Computed values

Formula & Space group & System & Method & Remark & Result & experiment \\
\hline
double perovskite NbLa2LiO6 & - & uniaxial strain ∥ [001]: +1% & PET-MAD-S 1.6+D3(BJ) (machine-learned potential) & - & mean atomic volume 12.6 Å3/atom & - \\
C10H6Se2 & P-1 & under 1 GPa & DFT-LDA & - & average electron effective mass 1.30 mₑ & - \\
CdLi4N2 & C2/m & -2.4% (0001) biaxial strain & DFT (PBEsol) & - & optical absorption threshold at 10 per micron 1.929 eV; power reflection coefficient at 589 nm 32.69 %; real part of the complex refractive index at 589 nm 3.502; real part of the complex refractive index at 193 nm 1.572; imaginary refractive index (193 nm) 1.222 & - \\
NdRu2AsP & I4mm & on the lattice of LaRu2AsP & LDA+U+SOC & - & electronic DOS in a window of about ±0.2 eV centered on the Fermi energy 0.499 states/eV per atom; maximum spin magnetic moment on a single atom 2.810 μ_B; magnitude of the largest atomic orbital magnetic moment 3.706 μ_B & - \\
SrAg2F8 & I422 & - & DFT-LDA & doubtful: it includes the strain energy of another functional's geometry & heat of formation -1.99 eV atom⁻¹ & - \\
NiSrGe3 & I4mm & - & PBEsol+DMFT & - & largest local d moment surviving at long times in the paramagnet 0.034 μ_B; largest instantaneous d-shell magnetic moment 0.973 μ_B; ratio of the quasiparticle effective mass to the band mass 1.076 & - \\
Nb3Al & Immm & - & MACE-MPA-0 (machine-learned potential) & - & bulk modulus B0 165 GPa & Nb3Al (Pm-3n): bulk modulus 177 GPa (powder) \\
PbLa2CaO6 & R-3 & - & DFT (PBEsol) & - & static dielectric constant ε0 21.2 & - \\
Al2Ru2TaGe & I4/mmm & - & DFT (PBEsol) & - & electronic DOS in a window of about ±0.4 eV centered on the Fermi energy 0.442 states/eV per atom; arithmetic mean of the Voigt and Reuss shear moduli 100.5 GPa; E_Hill 259.0 GPa; C11 323.5 GPa; C12 154.4 GPa; C13 144.1 GPa & - \\
Hf2TiW3C2 & P3m1 & - & PET-OMat-S (machine-learned potential) & without LO-TO splitting & highest-frequency Γ mode without LO–TO splitting 633 cm-1 & - \\
InSbSe3 & Cmc21 & - & PBEsol0 & - & computed band gap 1.28 eV & InSbSe3 (Pnma): band gap 0.92 eV (optical measurement) \\
Al4Te3Se3 & Cm & on the lattice of Al4Te3S3 & hybrid DFT (HSE06) & - & computed band gap 2.77 eV & - \\
Ni3Pd2Fe2 & C2/m & - & DFT (PBEsol) & - & magnetic moment 1.17 Bohr magnetons per atom & - \\
Mo2W3Ta2 & R-3m & - & HSE12s & - & mean atomic volume 16.1 Å3/atom & - \\
tetraphosphorus triselenide & R-3m & - & hybrid DFT (HSE06) & - & computed band gap 0.00 eV & - \\
Cr4W4Ta & I4/mmm & +1% (001) biaxial strain & r2SCAN+SOC & - & electronic DOS in a window of about ±0.2 eV centered on the Fermi energy 0.494 states/eV per atom & - \\